Computed values

compound  space group  case  theory  remark  volume [Å³/atom]  lab value
In3Ga2N4As  R3m  -  SevenNet-l3i5 (machine-learned potential)  -  16.5  -
Hf2 In3 Mg1  P4/mmm, #123  -  DFT-PBEsol  -  21.2  -
ScRhNiHg  F-43m  -  HSEsol  -  15.3  -
Al1 La4 Mg1  P4/mmm, #123  -  PET-MAD-S 1.6 (machine-learned potential)  doubtful: it relaxed to a cell whose proportions differ from the given one's by over 8%  31.1  -
In1 Mg1 Ni2  P4/mmm, #123  -  rev-vdW-DF2  -  14.6  -
CaMg2H6  P4/mmm  +2.4% biaxial strain in the (110) plane  PET-MAD-S 1.6 (machine-learned potential)  -  12.2  -
Mg2 Pd3 Si1  R-3m, #166  -  DFT-PBEsol  -  15.8  -
RuO2  P42/mnm  -  DFT-HSE06  -  10.2  volume 10.45 Å³/atom (diffraction)
As1 Bi2 K4 P1 Sr4  I4mm, #107  -  r2SCAN+SOC  -  41.4  -
Fe4 Nb3 Sb4 V1  P-43m, #215  -  DFT-r2SCAN  -  17.0  -
Al1 La2 Ni8 Si1  Immm, #71  -  DFT-r2SCAN  -  14.4  -
Br1 F2 Rb1  P6₃/mmc, #194  -  PET-OMat-S (machine-learned potential)  -  28.7  -